compound  symmetry  system  theory  result  observed
BaLa2Se3  P-3m1  +2.4% shear strain between [11-20] and [0001]  revTPSS  DOS within ~0.2 eV of E_F 0.459 states/eV per atom  -
NaIr2  Fd-3m  -  optB88-vdW  DOS within ~0.2 eV of E_F 1.791 states/eV per atom  -
Ta5W  C2/m  -  rev-vdW-DF2  DOS within ~0.2 eV of E_F 1.140 states/eV per atom  -
SeTeTi  P3m1  -  DFT (LDA)  DOS within ~0.2 eV of E_F 0.417 states/eV per atom; mean Fermi velocity ⟨v_F⟩ 3.108 10⁵ m/s  -
B2CNi2Y  I4/mmm  -1.2% biaxial strain in the (100) plane  DFT-PBEsol  DOS within ~0.2 eV of E_F 0.458 states/eV per atom; directionally averaged bare plasma frequency 4.615 eV; ρ × λ (directional average) 10.46 10⁻¹⁶ Ω m²; E(ε) − E(0) 2.597 meV/atom; average in-plane stress (σ_xx + σ_yy)/2 (tensile > 0) -3.649 GPa  unstrained B2CNi2Y (I4/mmm): plasma energy 4.25 eV (by reflectance and electron energy loss)
Ag8Ga  I4/mmm  -  DFT (LDA)  DOS within ~0.2 eV of E_F 0.283 states/eV per atom  -
AsGa4N2Sb  P3m1  -  AM05  DOS within ~0.2 eV of E_F 0.216 states/eV per atom  -
Al4NiRh3  P4/mmm  -  WC  DOS within ~0.2 eV of E_F 0.404 states/eV per atom  -
AsCoLa  I4_1md  -  AM05+SOC  DOS within ~0.2 eV of E_F 1.025 states/eV per atom; maximum spin magnetic moment on a single atom 0.300 Bohr magnetons; maximum absolute site-resolved orbital moment m_orb 0.033 Bohr magnetons  -
CTi3  R-3c  -  DFT-r2SCAN  DOS within ~0.2 eV of E_F 0.712 states/eV per atom  -
CN2Zr3  P-3m1  on the lattice of Ti3CN2  DFT-HSE06  DOS within ~0.2 eV of E_F 0.214 states/eV per atom  -
MgNZr3  Pmmm  -1.2% uniaxial strain along [100]  r²SCAN+rVV10  DOS within ~0.2 eV of E_F 0.530 states/eV per atom  -
Hf2RuCu  Fm-3m  -1.6% uniaxial strain along [110]  DFT-r2SCAN  DOS within ~0.2 eV of E_F 0.667 states/eV per atom; mean Fermi velocity ⟨v_F⟩ 3.835 10⁵ m/s; E(ε) − E(0) 1.885 meV/atom; uniaxial tensile stress (negative in compression) -2.293 GPa  -
FeSi2  P4/mmm  -  HISS  DOS within ~0.2 eV of E_F 0.228 states/eV per atom; mean Fermi velocity ⟨v_F⟩ 3.551 10⁵ m/s  -
BIn4Sb5  Imm2  -0.5% biaxial strain in the (001) plane  DFT-r2SCAN  DOS within ~0.2 eV of E_F 0.035 states/eV per atom; E(ε) − E(0) 0.357 meV/atom; average in-plane stress (σ_xx + σ_yy)/2 (tensile > 0) -0.370 GPa  -
Nb6C3N  R3  -  r²SCAN+SOC  DOS within ~0.2 eV of E_F 0.507 states/eV per atom  -